When AlGaN2 (P4/mmm) is calculated with SevenNet-l3i5 (machine-learned potential), the cell volume per atom is 9.1 Å³/atom.

We ran GGA-PBE on IrMoO5 (Amm2) (-2.4% biaxial strain in the (001) plane) and found that its cell volume per atom is 12.8 Å³/atom.

When Au2O (Pn-3m) is calculated with PBEsol+D3, the cell volume per atom is 17.2 Å³/atom.

We ran GGA-PBEsol on Zn6S2Se3Te (Cm) (-1.2% uniaxial strain along [010]) and found that its cell volume per atom is 22.0 Å³/atom.

We ran GGA-PBEsol on TiTa7Al2C6 (P3m1) (-1.5% biaxial strain in the (0001) plane) and found that its cell volume per atom is 12.3 Å³/atom.

When Si3C2 (Cm) is calculated with GFN1-xTB (tight binding), the cell volume per atom is 13.1 Å³/atom.

In the lab, TiO2 (I41/amd) shows a volume of 11.36 Å³/atom (diffraction). When anatase TiO2 (I41/amd) is calculated with GGA-PBEsol, the cell volume per atom is 11.3 Å³/atom.

In the lab, SiC (P63mc) shows a volume of 10.36 Å³/atom (6-layer polytype, diffraction). When moissanite-6H (SiC) is calculated with PET-OMAD-S (machine-learned potential), the cell volume per atom is 10.3 Å³/atom.

Experimentally, InF3 (R-3c) has a volume of 15.19 Å³/atom (diffraction). We ran LDA on InF3 (Pm-3m) and found that its cell volume per atom is 17.4 Å³/atom.

When ordered Cd0.5Zn0.5S (P3m1) (+2% biaxial strain in the (0001) plane) is calculated with GGA-PBEsol, the cell volume per atom is 22.5 Å³/atom.

When Sb2WS6 (Aea2) is calculated with GGA-PBEsol, the cell volume per atom is 23.0 Å³/atom.

When RbAlSiO4 (P6_3) is calculated with MACE-MPA-0 (machine-learned potential), the cell volume per atom is 15.7 Å³/atom.

When SrPbNb2O6 (P4/mmm) (+1% uniaxial strain along [001]) is calculated with GGA-PBE, the cell volume per atom is 13.6 Å³/atom.

We ran PBE+U on HgZn5Se3Te3 (P3m1) and found that its cell volume per atom is 27.1 Å³/atom.

When Al3Ni2 (P4/mmm) is calculated with vdW-DF-cx, the cell volume per atom is 12.9 Å³/atom.

When ordered Si0.625Ge0.375 (P-43m) (-0.75% uniaxial strain along [110]) is calculated with GFN1-xTB (tight binding), the cell volume per atom is 22.8 Å³/atom.

We ran SevenNet-l3i5 (machine-learned potential) on TiNb2TaO8 (Pm) (+1.6% biaxial strain in the (010) plane) and found that its cell volume per atom is 12.1 Å³/atom.

In the lab, unstrained InPO4 (Cmcm) shows a volume of 11.75 Å³/atom (diffraction). We ran r²SCAN on InPO4 (Pnma) (+1.2% uniaxial strain along [010]) and found that its cell volume per atom is 12.5 Å³/atom.

When Ni3CuAl4 (R-3m) (-2% biaxial strain in the (0001) plane) is calculated with EAM (force field), the cell volume per atom is 13.1 Å³/atom.

We ran GGA-PBEsol on Co2NiCu2 (R3m) (-0.5% biaxial strain in the (0001) plane) and found that its cell volume per atom is 10.6 Å³/atom.

We ran MACE-MPA-0 (machine-learned potential) on ordered Ga1.5Al0.5O3 (R-3) and found that its cell volume per atom is 9.6 Å³/atom.

When Mg2TlAlBr8 (Cmmm) is calculated with GGA-PBEsol, the cell volume per atom is 28.9 Å³/atom.

In the lab, Ga2O3 (C2/m) at ambient pressure shows a volume of 10.44 Å³/atom (273 K, diffraction). We ran PET-MAD-S 1.6 (machine-learned potential) on α-Ga2O3 (at 3 GPa) and found that its cell volume per atom is 9.5 Å³/atom.

When GeSb2Te4 (I-4m2) is calculated with PET-OMat-S (machine-learned potential), the cell volume per atom is 32.4 Å³/atom.

We ran GGA-PBEsol on GaBi (P6_3/mmc) and found that its cell volume per atom is 25.7 Å³/atom.

In experiments on Ta (Im-3m), the volume is 18.01 Å³/atom (diffraction). We ran r²SCAN on Ta (Im-3m) and found that its cell volume per atom is 18.1 Å³/atom.

We ran PET-OMat-S (machine-learned potential) on CoIrAl2 (Fm-3m) and found that its cell volume per atom is 12.8 Å³/atom.

We ran PET-MAD-S 1.6 (machine-learned potential) on ordered In0.8Ga0.2P0.4As0.6 (R3m) and found that its cell volume per atom is 26.2 Å³/atom.

When Ti2Si3C5 (R3m) (+1.5% biaxial strain in the (0001) plane) is calculated with MACE-MPA-0 (machine-learned potential), the cell volume per atom is 11.9 Å³/atom.

We ran MACE-MPA-0 (machine-learned potential) on NaReO4 (I4_1/a) and found that its cell volume per atom is 15.3 Å³/atom.

When SnSi2O6 (C222) is calculated with LDA, the cell volume per atom is 15.6 Å³/atom.

When ordered HTa0.5Nb0.5Se3 (Fm-3m) (at 4 GPa) is calculated with WC, the cell volume per atom is 23.6 Å³/atom.